Calculated properties

Q: What does DFT-PBEsol give for Au2CuSn3 (space group P-3m1)?
A: The atomic volume is 21.1 Å3/atom.

Task: estimate the DFT-PBEsol result for trigonal Sn<sub>2</sub>Si<sub>6</sub>C<sub>7</sub>Ge (space group P3m1) ((0001) in-plane biaxial strain of -3%).
Answer: atomic volume 12.8 Å3/atom

In the lab, unstrained GaSe (P63/mmc) shows a volume of 24.13 Å³/atom (diffraction).
Q: What does PBE+D3(BJ) give for γ-GaSe (space group R3m) ((0001) in-plane biaxial strain of -1.5%)?
A: The atomic volume is 23.9 Å3/atom.

Q: What does r²SCAN+rVV10 give for InB3N4 (space group Imm2)?
A: The atomic volume is 11.1 Å3/atom.

Task: estimate the PET-OMAD-S (machine-learned potential) result for monoclinic Y<sub>2</sub>GaN<sub>3</sub> (space group Cm).
Answer: atomic volume 15.0 Å3/atom

Q: What does DFT-PBEsol give for monoclinic WNb<sub>2</sub>VO<sub>8</sub> (space group Pm) ([100] axis strained uniaxially by +3%)?
A: The atomic volume is 11.1 Å3/atom.

Task: estimate the DFT (r2SCAN) result for tetragonal Ba<sub>3</sub>Sn<sub>2</sub> (space group P4<sub>3</sub>2<sub>1</sub>2) ([001] axis strained uniaxially by -1%).
Answer: atomic volume 39.9 Å3/atom

Experimentally, unstrained YCo3 (R-3m) has a volume of 14.77 Å³/atom (diffraction).
Task: estimate the PET-OMat-S (machine-learned potential) result for rhombohedral YCo<sub>3</sub> (space group R-3m) ((0001) in-plane biaxial strain of -0.8%).
Answer: atomic volume 14.2 Å3/atom

In the lab, Nb2O5 (C2/c) shows a volume of 11.91 Å³/atom (diffraction).
Q: What does SevenNet-0 (machine-learned potential) give for Nb2O5 (space group Pbam)?
A: The atomic volume is 18.9 Å3/atom.

Task: estimate the DFT (r2SCAN) result for monoclinic ZrTi<sub>3</sub>O<sub>8</sub> (space group P2).
Answer: atomic volume 10.8 Å3/atom

Task: estimate the DFT (r2SCAN) result for ZrTi3Si2Ge2 (space group Pm) (at 4 GPa).
Answer: atomic volume 15.7 Å3/atom

Task: estimate the DFT-PBEsol result for Ni2GeSi (space group Pmn21) (-1% biaxial strain in the (010) plane).
Answer: atomic volume 12.3 Å3/atom

Task: estimate the WC result for Pb2SnTiO6 (space group Amm2) (-1% biaxial strain in the (001) plane).
Answer: atomic volume 13.3 Å3/atom

Q: What does LAK give for GeScInSe4 (space group I-4m2, no. 119)?
A: The atomic volume is 25.4 Å3/atom.

Q: What does SevenNet-l3i5 (machine-learned potential) give for monoclinic HfZrTi<sub>2</sub>O<sub>8</sub> (space group Pm)?
A: The atomic volume is 19.2 Å3/atom.

Q: What does PW91 give for Cu3TaAs2I2 (space group Cmm2) (-0.75% biaxial strain in the (010) plane)?
A: The atomic volume is 25.5 Å3/atom.